r2SCAN meta-GGA run on Mg4Au5Cu (space group P4/mmm), Cd substituting for Mg (8-fold site), 1 in 16 finished: electronic density of states near the Fermi level (within about 0.4 eV) = 0.258 states/eV per atom
mBJ run on AgAu3In4O8 (space group R-3m) finished: electron effective mass = 0.53 mₑ
GGA-PBEsol run on K2NaAg3C6N6 (space group P-31m), neutral N vacancy, 36-atom cell finished: net spin magnetization integrated over the cell = 3 μB
revM11 run on ordered YOBr₀.₅I₀.₅ (space group #99), neutral I on the Br site, 48-atom supercell finished: theoretical widest band gap in the vicinity of the Fermi level = 9.090 eV, theoretical occupied-unoccupied gap = 9.090 eV
AM05 run on (111)-oriented PPd₂ surface (space group #225), 9.8-Å-thick slab finished: workfunction = 4.26 eV
HSE06 hybrid DFT run on (11-20)-oriented MnSe surface (space group #194), 9.4-Å-thick slab (remark: not the ground state) finished: largest single-site spin moment (m_max) = 4.413 μB
r2SCAN meta-GGA run on AgPt₂Sc (space group #139), Ta incorporated on the Sc sublattice, on 1 of 8 sublattice sites finished: substitution energy = 1.44 eV
PBEsol+D3 run on Na3Ba3AsSb2, (10-10) film, about 7 Å thick (on the ordered crystal's own axes) finished: valence band maximum below the vacuum level = 2.33 eV
HSE06 hybrid DFT run on MgHg2Se3 (space group Imm2), (010) surface, 12.9 Å film finished: electron affinity (EA) = 4.68 eV
GGA-PBEsol run on GeZr₂ (space group #189) finished: bulk modulus K = 130 GPa
r2SCAN meta-GGA run on Ba2In2O5 (space group Ima2), Si substituting for In (6-fold site), 1 in 8 finished: substitution energy = -1.62 eV
HSE06 hybrid DFT run on KScSe₂ (space group #166) finished: formation energy from the elements = -1.83 eV/atom
HSE06 hybrid DFT run on CN₂Zn (space group #5) finished: theoretical widest band gap in the vicinity of the Fermi level = 4.910 eV, theoretical occupied-unoccupied gap = 4.910 eV [experimental value: CN2Zn (I-42d): band gap = 4.32 eV (indirect gap)]
HSE06 hybrid DFT run on ZrAuGa (space group Pnma), (110) surface, 6.9 Å film finished: electronic density of states near the Fermi level (within about 0.2 eV) = 0.447 states/eV per atom
GGA-PBEsol run on (11-20)-oriented Br₂CsI surface (space group #166), 12.8-Å-thick slab finished: valence band maximum below the vacuum level = 5.83 eV
PET-OMat-S (machine-learned potential) run on CoRhSi₂Sr (space group #119) finished: atomic volume = 17.5 Å³/atom
GGA-PBEsol run on NSSc₂ (space group #194), neutral N vacancy defect, 32-atom supercell finished: electronic density of states near the Fermi level (within about 0.4 eV) = 0.398 states/eV per atom
GGA-PBEsol run on Al₂GaY (space group #123), neutral Al vacancy defect, 32-atom supercell finished: electronic density of states near the Fermi level (within about 0.4 eV) = 0.337 states/eV per atom
HSE06 hybrid DFT run on Mn5FeCo6 (space group Cmmm), (010) surface, 6.0 Å film finished: electronic density of states near the Fermi level (within about 0.2 eV) = 0.177 states/eV per atom, spin polarization near the Fermi level = 44.99 %, largest single-site spin moment (m_max) = 3.913 μB
HISS+SOC run on CuLaNiSi₂, (100) surface slab, thickness t ≈ 8 Å (ordered-cell indices) finished: workfunction = 3.96 eV
HISS run on (10-10)-oriented O₅Sc₂Zn₂ surface (space group #164), 11.0-Å-thick slab finished: electron affinity (EA) = 2.76 eV
r2SCAN meta-GGA run on Mo₃Ti₅ (space group #25) finished: lattice constant a = 3.175 angstrom, b lattice parameter = 6.353 angstrom, c = 6.481 angstrom
HSE06 hybrid DFT run on wolframite-type GaTaO4 (space group P2/c), (001) surface, 12.4 Å film finished: valence band maximum below the vacuum level = 7.95 eV
r2SCAN meta-GGA run on Nb4Mo (space group I4/m), (101) surface, 8.8 Å film finished: workfunction = 3.57 eV
GGA-PBEsol run on Co₂Mo, (001) surface slab, ~8 Å thick ({0001} of the parent hexagonal lattice), outermost Co replaced by Al finished: average nearest-neighbor distance = 2.488 angstrom, geometric thickness (center to center of the outermost atoms) = 7.713 angstrom, substituent–host nearest-neighbor distance in the film = 2.597 angstrom
SCAN+rVV10 run on Mg3RhPt2In3 (space group P31m) finished: electronic density of states near the Fermi level (within about 0.4 eV) = 0.411 states/eV per atom
rVV10 run on Sn3Si5C6Ge2 (space group R3m) finished: electronic density of states near the Fermi level (within about 0.4 eV) = 0.133 states/eV per atom
PBEsol+DMFT run on MoWFe4Pt6 (space group I4/mmm) finished: largest paramagnetic-state d-shell local moment at long times = 2.669 μB, largest instantaneous d-shell moment m_inst = 2.862 μB
HSE06 hybrid DFT run on Cr₆Ge₄MoV₅ (space group #5) (remark: doubtful: it includes the strain energy of another functional's geometry) finished: ΔH_mix relative to Cr₃Mo₃Ge₂ (R32) and V₃Cr₃Ge₂ (R32) = 0.083 meV atom⁻¹
GGA-PBEsol run on As₄In₂SnZn (space group #121), Te incorporated on the As sublattice, on 1 of 16 sublattice sites (remark: doubtful) finished: substitution energy = 0.29 eV
r²SCAN+rVV10+SOC run on (100)-oriented CaLa₂Pd surface (space group #62), 11.1-Å-thick slab finished: electronic density of states near the Fermi level (within about 0.2 eV) = 1.191 states/eV per atom
MGGAC run on (110)-oriented CrO₄Pd surface (space group #109), 4.5-Å-thick slab finished: largest single-site spin moment (m_max) = 0.000 μB